* Ga$_5$As$_2$Sb$_3$(100) in Imm2, t$_{film}$ = 8.4 Å: HSEsol valence band maximum below the vacuum level 5.1 eV
* γ-MoC in P-6m2, (11-20) surface, 7.3 Å film: DFT (PBE) E$_{surf}$ 3.3 J/m^2
* HfZrTi$_2$N$_4$ in R$\bar{3}$m: DFT (PBE) formation energy from the elements -1.7 eV atom⁻¹
* karrooite (MgTi2O5) in Cmcm, (001) surface, 10.1 Å film: RPBE (remark: doubtful: it includes the strain energy of another functional's geometry) E$_{surf}$ 0.9 J/m^2
* HfSnSSe3 in P3m1, Br substituting for Se (site 2 of 3), 8.33% Br: PBE0 (remark: doubtful) total magnetization of the cell 0.500 Bohr magnetons, maximum spin magnetic moment on a single atom 0.062 Bohr magnetons
* corundum-type indium sesquioxide(0001), t$_{film}$ = 7.3 Å: HSE06@PBE valence band maximum below the vacuum level 7.9 eV [lab value: In2O3 (Ia-3): ionisation energy 8.15 eV]
* HfCoSi in F$\bar{4}$3m, W substitutional on Hf, sublattice concentration 1/8: PET-OMat-S (machine-learned potential) energy of substitution -0.1 eV
* LiBO2 in P21/c: HSE06@PBE theoretical widest gap in the density of states around E$_F$ 7.531 eV, theoretical energy gap between occupied and unoccupied states 7.531 eV [lab value: optical gap 7.56 eV (vacuum-UV transmission cutoff)]
* Cd8S7Se in Cmmm, neutral S vacancy (site 2 of 3), 32-atom cell, from the pure elements: r2SCAN meta-GGA E$_f$ 2.8 eV
* ordoñezite (zinc antimonate): DFT (PBEsol) volume per atom 11 Å³/atom [lab value: volume 11.19 Å³/atom (diffraction)]
* Sn$_3$PtS$_7$Se in R3m, neutral Pt antisite on the Sn site, supercell size: 24 atoms: r²SCANh theoretical widest gap in the density of states around E$_F$ 1.545 eV, theoretical energy gap between occupied and unoccupied states 1.545 eV
* Mo (molybdenum), (001) slab, t$_{film}$ = 7.9 Å: spline MEAM (force field) E$_{surf}$ 2.9 J/m^2 [lab value: Mo (Im-3m): mean surface energy 1.96 J/m² (at melting point)]